Simulation summary

crystal & space group & experimental value & functional & remark & result \\
\hline
K$_{2}$LiLuCl$_{6}$ & Fm$\bar{3}$m & - & r²SCAN+rVV10 & - & E$_{f}$ -2.4 eV/atom \\
SrBiCuOSe$_{2}$ & P2$_{1}$/m & - & hybrid DFT (HSE06) & - & calculated band gap E$_{g}$ 1.9 eV \\
TaI$_{3}$Br & Pm & - & r²SCAN+rVV10 & - & volume per atom 35 Å3/atom \\
GdOBr (gadolinium oxybromide) & Pmmn & - & DFT (PBE) & - & total magnetic moment per atom 0.0 μB per atom \\
Ni$_{9}$Sn & P4/mmm & - & DFT (r2SCAN) & - & density ρ 9.47 g/cm3; energy relative to the most stable decomposition products 32 meV atom⁻¹; cohesive energy (E$_{coh}$) 4.54 eV/atom; density of states at the Fermi level 1.06 per eV per atom \\
CdInAlTe$_{4}$ & I$\bar{4}$ & - & hybrid DFT (HSE06) & - & volume per atom 34 Å3/atom \\
EuPO$_{3}$ & P2$_{1}$/c & - & DFT (r2SCAN) & the magnetic order is undecided & site magnetic moment (max.) 6.77 μ_B; μ$_{0M}$ 1.08 T; lowest energy among non-FM spin configurations, referenced to FM 1 meV per magnetic atom \\
GaBr$_{2}$ (gallium dibromide) & Pnna & - & DFT (r2SCAN) & - & electronic contribution to the dielectric constant from r2SCAN 4.01 \\
HfCoH$_{6}$ & F$\bar{4}$3m & - & DFT (r2SCAN) & - & density ρ 6.95 g/cm3; energy relative to the most stable decomposition products -1 meV atom⁻¹; cohesive energy (E$_{coh}$) 3.39 eV/atom; density of states at the Fermi level 0.17 per eV per atom \\
KCo3Te3 & C2/m & - & r²SCAN+rVV10 & - & site magnetic moment (max.) 1.95 μ_B; μ$_{0M}$ 0.00 T; lowest energy among non-FM spin configurations, referenced to FM -11 meV per magnetic atom \\
LiTi$_{2}$N$_{3}$ & C2/m & - & DFT (r2SCAN) & - & volume per atom 9 Å3/atom \\
KCl$_{3}$ (potassium trichloride) & P4/mmm & - & DFT (r2SCAN) & - & total magnetic moment per atom 0.0 μB per atom \\
BeMoO$_{4}$ (beryllium molybdate) & I$\bar{4}$ & - & DFT (r2SCAN) & - & density ρ 2.44 g/cm3; energy relative to the most stable decomposition products 13 meV atom⁻¹; cohesive energy (E$_{coh}$) 5.82 eV/atom \\
MnNbI$_{6}$ & P312 & - & r²SCAN+U+rVV10 & - & E$_{f}$ -0.7 eV/atom \\
LiTlTe & Pnma & - & r²SCAN+rVV10 & - & density ρ 6.93 g/cm3; cohesive energy (E$_{coh}$) 2.90 eV/atom \\
KSmZrO4 & Pc & - & r²SCAN+rVV10 & - & E$_{f}$ -3.3 eV/atom \\
CoHf$_{2}$SbTe$_{2}$ & R3m & - & r²SCAN+rVV10 & - & density ρ 8.66 g/cm3; energy relative to the most stable decomposition products 63 meV atom⁻¹; cohesive energy (E$_{coh}$) 5.14 eV/atom \\
K3NBr6 & C2/m & - & DD-r²SCANH with spin-orbit coupling & - & calculated band gap E$_{g}$ 4.0 eV \\
LaAc$_{3}$Fe$_{4}$O$_{12}$ & C2/m & - & r²SCAN linear response & - & magnon band width W$_{mag}$ (linear-response method) 110 meV; linear-response Curie–Weiss temperature Θ$_{CW}$ -871 K; spin-wave velocity (linear response) 39.2 km s⁻¹ \\
CrVO4-type gallium phosphate & Cmcm & GaPO4 (P3121): band gap = 7.1 eV & r²SCAN0 & - & calculated band gap E$_{g}$ 6.8 eV \\
AgAlSiTe$_{4}$ & I$\bar{4}$ & - & hybrid DFT (HSE06) & - & calculated band gap E$_{g}$ 1.2 eV \\
Ba$_{2}$OClF & Cmme & - & r²SCAN+rVV10 & - & volume per atom 25 Å3/atom \\
Sr$_{2}$N (strontium subnitride) & R$\bar{3}$m & density = 3.547 g/cm³ (X-ray) & DFT (r2SCAN) & - & density ρ 3.52 g/cm3; energy relative to the most stable decomposition products -95 meV atom⁻¹; cohesive energy (E$_{coh}$) 3.48 eV/atom; density of states at the Fermi level 0.29 per eV per atom \\
Pb$_{3}$(AsO$_{4}$)$_{2}$ (lead(II) arsenate) & R$\bar{3}$m & - & DFT (PBE) & - & total magnetic moment per atom 0.0 μB per atom \\